Computed values

Task: estimate the PBEsol result for vacancy-ordered double perovskite cesium tellurium iodide (ε_biax = +1.6% in the (001) plane).
Answer: volume 44.1 Å³ per atom

Task: estimate the PBEsol result for BeZnS2 (P-4m2).
Answer: lattice constant a 3.584 Å, lattice constant c 5.151 Å, density 3.475 g/cm³, mean distance to the nearest neighbour 2.168 Å, shortest distance from Zn to its first shell of neighbours 2.294 Å and longest distance from Zn to its first shell of neighbours 2.294 Å

Task: estimate the GFN1-xTB (tight binding) result for ε-dititanium nitride (uniaxially strained by +0.8% along [110]).
Answer: energy relative to the unstrained cell 0.221 meV/atom and uniaxial stress, positive in tension 0.707 GPa

Task: estimate the PBEsol result for Mo1 P3 Ta1 W1 (P3m1).
Answer: volume 14.6 Å³ per atom

In experiments on Cd1 Ti2 (I4/mmm), the volume is 18.36 Å³/atom (diffraction).
Task: estimate the r²SCAN result for Cd1 Ti2 (I4/mmm).
Answer: volume 18.2 Å³ per atom

As measured, unstrained ZnO (P63mc) has a band gap of 3.2 eV (bulk).
Task: estimate the PBE result for wurtzite ZnO (P63mc) (+3.6% biaxial strain in the (0001) plane, other dimensions held).
Answer: computed smallest direct gap 0.811 eV

Task: estimate the PBE result for Sc2C (P-3m1).
Answer: volume 18.1 Å³ per atom

Task: estimate the PBEsol result for C1 Nb1 V1 (I-4m2) (keeping the VMoC lattice) (remark: doubtful).
Answer: resistivity times mean free path, ρλ (along c) 24.46 10⁻¹⁶ Ω m²

Q: What does PBE give for Au1 Cu1 Sn1 (I4/mmm)?
A: The volume is 18.7 Å³ per atom.

In the lab, unstrained NaNO2 (Imm2) shows a volume of 13.00 Å³/atom (30 K, diffraction).
Task: estimate the LDA result for NaNO2 (Imm2) (-1% biaxial strain in the (010) plane).
Answer: volume 11.9 Å³ per atom

Experiment gives unstrained BaSe (Fm-3m) a band gap of 3.6 eV.
Task: estimate the LDA+SOC result for rock salt barium selenide (uniaxially strained by -2% along [111]).
Answer: computed band gap 1.54 eV

As measured, unstrained Na2Se (Fm-3m) has a volume of 26.31 Å³/atom (diffraction).
Task: estimate the PBE+D3(BJ) result for antifluorite Na2Se (Fm-3m) (+3% biaxial strain in the (001) plane).
Answer: volume 26.7 Å³ per atom